Crystal	Space group	Case	Functional	Remark	Result	experiment
Fe₂Rh₈Zn₂SnPb₃	No. 139	-	r²SCAN	-	near-Fermi-level density of states (DOS, window half-width ≈ 0.4 eV) 0.489 states/eV per atom; spin polarisation of the electronic states near the Fermi level -42.65 %; highest Γ-point phonon frequency of the simulation cell 210.0 cm⁻¹; maximum site-projected spin moment 3.418 μB; mixing energy relative to FeRh₄ZnPb₂ and FeRh₄ZnSn₂ in the P4/mmm structure 3.305 meV per atom	-
Sc₅Ru₄Rh	No. 123	niobium at the scandium position (site 2 of 3), on 1 of 20 sublattice sites	r²SCAN+SOC	-	energy of substitution -0.54 eV	-
Mn₃WO₆	No. 148	neutral interstitial manganese, periodic cell with 40 atoms	HSE	not the ground state	theoretical maximum gap around the Fermi energy 1.594 eV; theoretical E_gap (HOMO-LUMO) 1.594 eV; net spin magnetisation per cell 63 μB; maximum site-projected spin moment 4.392 μB	-
MgY2HfO6	P21/c	(010) surface, 8.5 Å film	GGA-PBEsol	-	surface energy per unit area 1.44 J m-2	-
Sr₂Cu₂SSeF₂	No. 99	zinc at the copper position, on 1 of 8 sublattice sites	HSE	-	theoretical maximum gap around the Fermi energy 2.040 eV; theoretical E_gap (HOMO-LUMO) 0.000 eV	-
Ru₂CoNi₂Al₃	No. 160	-	r²SCAN	-	magnetic moment 0.36 μB/atom	-
copper(II) tantalate (CuTa₂O₆)	No. 71	-	GGA-PBEsol	doubtful: the moment doesn't fit the electron count, so bands are partly filled on this k-mesh	maximum site-projected spin moment 0.584 μB	-
GaAl3PAs3	P3m1	-	r²SCAN	-	lattice constant a 3.969 angstrom; unit cell dimension c 13.06 angstrom	-
dinickel boride (Ni₂B)	No. 140	beryllium at the nickel position, on 1 of 16 sublattice sites	r²SCAN+rVV10	-	energy of substitution -0.21 eV	-
Hf3ZrIn3	P63/m	(0001) surface, 7.5 Å film	HISS	doubtful: it includes the strain energy of another functional's geometry	surface energy per unit area 1.42 J m-2	-
CaPdSeO₆(112̄0) surface	No. 149	film 7.5 angstroms in thickness	GGA-PBEsol	-	VBM depth below vacuum 6.28 eV	-
CuIrS₂	No. 11	neutral missing sulfur atom (site 2 of 2), 32-atom supercell, elemental reference states	HSE	doubtful: it includes the strain energy of another functional's geometry	E_f 2.49 eV	-
Ir₃NiB₃	No. 148	selenium at the boron position, x_Se = 16.7%	GGA-PBEsol	-	near-Fermi-level density of states (DOS, window half-width ≈ 0.4 eV) 0.375 states/eV per atom	-
SrPdP(112̄0) surface	No. 187	film 6.1 angstroms in thickness	LDA	-	workfunction 3.63 eV	-
MgV₂O₄	No. 141	-	PBEsol+U	-	near-Fermi-level density of states (DOS, window half-width ≈ 0.4 eV) 0.408 states/eV per atom; maximum site-projected spin moment 1.814 μB	ordered moment = 0.7 μB (for V, neutron diffraction)
C	P6/mmm	B substituting for C, 1 in 36	HSE	doubtful	net spin magnetisation per cell 0.000 μB; maximum site-projected spin moment 0.000 μB	-
LaInOSe₂	No. 129	-	HSE	-	lattice constant a 4.124 angstrom; unit cell dimension c 13.49 angstrom; density 6.193 g/cm^3; mean NN distance 2.480 angstrom; smallest interatomic separation 2.389 angstrom	-
Ga₄NbVP₂O₁₆	No. 82	-	HSE06+BSE	-	exciton binding energy (lowest direct state) 3.015 eV; optical gap (lowest bright exciton) 4.511 eV	-
Pd13Te3	Fd-3m	In substituting for Pd (next to 10 Pd and 4 Te), 1 in 26	HISS	-	near-Fermi-level density of states (DOS, window half-width ≈ 0.4 eV) 0.391 states/eV per atom	-
Al5P3AsSb	R3m	(11-20) surface, 6.0 Å film	r²SCAN+rVV10	doubtful: it includes the strain energy of another functional's geometry	surface energy per unit area 0.99 J m-2	-
Ta₂WTiC₄	No. 65	neutral missing carbon atom (next to 2 Ta, 2 Ti and 2 W), periodic cell with 32 atoms	GGA-PBEsol	-	near-Fermi-level density of states (DOS, window half-width ≈ 0.4 eV) 0.329 states/eV per atom	-
BaSrSi	No. 216	neutral missing strontium atom, periodic cell with 24 atoms	LDA	-	theoretical maximum gap around the Fermi energy 0.514 eV; theoretical E_gap (HOMO-LUMO) 0.000 eV	-
Zr4Ti3N7	P-1	neutral Ti vacancy (site 2 of 2), 28-atom cell	HISS	-	near-Fermi-level density of states (DOS, window half-width ≈ 0.4 eV) 0.230 states/eV per atom	-
Ta₂VFe	No. 123	platinum at the iron position, on 1 of 8 sublattice sites	r²SCAN	doubtful	lattice constant a 3.110 angstrom; unit cell dimension c 6.250 angstrom; mean dopant-site bond length (CN = 8) 2.742 angstrom; lattice volume change on a per-atom basis 0.844 %	-
CeSi2	I41/amd	(110) surface, 10.0 Å film	BEEF-vdW	doubtful: the average over energy may be far from the value at the Fermi level itself, and can even change the other way	near-Fermi-level density of states (DOS, window half-width ≈ 0.2 eV) 2.251 states/eV per atom	-
V₄MoMn₅(110) surface	No. 123	film 8.1 angstroms in thickness	r²SCAN	-	workfunction 4.79 eV	-
In₃P₂As	No. 6	antimony at the phosphorus position (site 3 of 4), x_Sb = 12.5%	B1WC	-	theoretical maximum gap around the Fermi energy 0.677 eV; theoretical E_gap (HOMO-LUMO) 0.677 eV	-
Pd2NiTe4	C2/m	(110) surface, 7.6 Å film	BLYP	doubtful: it includes the strain energy of another functional's geometry	surface energy per unit area 0.06 J m-2	-
Nb₄O₅	No. 137	fluorine at the oxygen position (site 1 of 2), on 1 of 20 sublattice sites	r²SCAN	-	lattice constant a 6.669 angstrom; unit cell dimension c 4.834 angstrom; mean dopant-site bond length (CN = 4) 2.302 angstrom; lattice volume change on a per-atom basis 0.724 %	-
PtZn₃	No. 139	-	r²SCAN+SOC	-	near-Fermi-level density of states (DOS, window half-width ≈ 0.4 eV) 0.217 states/eV per atom	-
MgLaPt	P4/nmm	Cd substituting for Mg, 1 in 8	r²SCAN	-	energy of substitution 0.03 eV	-
ordered AlP₀.₈Sb₀.₂	No. 44	-	HSE	-	theoretical bandgap energy 1.13 eV	-